Within r²SCAN+U+rVV10, NiSO3·6H2O (space group R3) is found to have an average volume per atom of 8.6 Å³ per atom. When it is measured, the volume is 8.79 Å³/atom (diffraction).
Within r²SCAN+rVV10, C10H8Au2Br6N2 (space group C2/c) is found to have a nearest-neighbour H–C distance of 1.08 Å, a nearest-neighbour N–C distance of 1.33 Å, a nearest-neighbour N–Au distance of 2.08 Å and a nearest-neighbour Au–Br distance of 2.41 Å.
Mg2WMoO6 (space group P21/c) was studied in HSE06, where its max abs(m) in Mo atomic spheres equals 1.70 μ_B and its max abs(m) in W atomic spheres equals 0.49 μ_B.
AuK3O3 (space group P21/c) was studied in r2SCAN, where its computed direct band gap with SOC equals 2.28 eV.